monoclinic In3Al3PAs5 (space group Cm) (-1.5% axial strain in the [001] direction) was studied in GGA-PBEsol, where its volume per atom equals 25 Å3/atom.
cubic Ce3Tl (space group Pm-3m) (under biaxial strain of +1% in the (001) plane) was studied in SevenNet-0 (machine-learned potential), where its volume per atom equals 28 Å3/atom.
Within GGA-PBEsol, orthorhombic Ga4P3As (space group Amm2) is found to have a volume per atom of 21 Å3/atom.
Within PET-OMAD-S (machine-learned potential), Ag2CuSn (space group Pmm2) (+0.8% biaxial strain in the (001) plane) is found to have a volume per atom of 17 Å3/atom.
trigonal In2GaAlP4 (space group P3m1) was studied in GGA-PBE, where its volume per atom equals 24 Å3/atom.
Within SevenNet-l3i5 (machine-learned potential), trigonal GaAlP2 (space group P3m1) (under biaxial strain of -2.4% in the (11-20) plane) is found to have a volume per atom of 20 Å3/atom.
cubic LiZnP (space group F-43m) was studied in PET-OMat-S (machine-learned potential), where its volume per atom equals 16 Å3/atom. When it is measured, the volume is 16.08 Å³/atom (diffraction).
ZrSiO4 (space group I41/amd) (+3% biaxial strain in the (100) plane) was studied in GGA-PBE, where its volume per atom equals 12 Å3/atom. Experiment gives unstrained ZrSiO4 (I41/amd) a volume of 10.90 Å³/atom (diffraction).